Simulation summary

Formula, Symmetry, System, Method, Result, measured
ordered Ga2Se0.5Te2.5, No. 8, -, rVV10, formation energy per atom -0.16 eV per atom, -
Si2P2O, No. 36, -, GGA-PBE, effective mass of electrons 0.43 mₑ, -
wurtzite Si0.5Ge0.5, No. 186, "uniaxial [1-100] strain of -2.25%, laterally clamped", Tersoff (force field), E_strain 5.732 meV atom⁻¹; uniaxial stress (tension positive) -3.860 GPa, -
WSSe, P-3m1, "+2.4% uniaxial strain along [1-100], other dimensions held", PBE+D3(BJ), calculated E_gap 0.71 eV, "WSSe (P3m1): optical gap = 1.84 eV (film, 1 layer, photoluminescence band centre)"
Ba2NiZn2F10, No. 12, -, r²SCAN, net magnetization 0.00 Bohr magnetons per atom, -
MnNi3Al2, P4/mmm, -2.25% uniaxial strain along [100], GGA-PBEsol, calculated E_gap 0.00 eV, -
AlN (aluminum nitride), -, +0.8% equibiaxial strain in (11-20), MEAM (force field), atomic volume 10.5 Å3/atom, unstrained AlN (P63mc): volume = 10.43 Å³/atom (diffraction)
ordered SrSe0.25S0.75, No. 221, -, PET-OMat-S (machine-learned potential), atomic volume 28.8 Å3/atom, -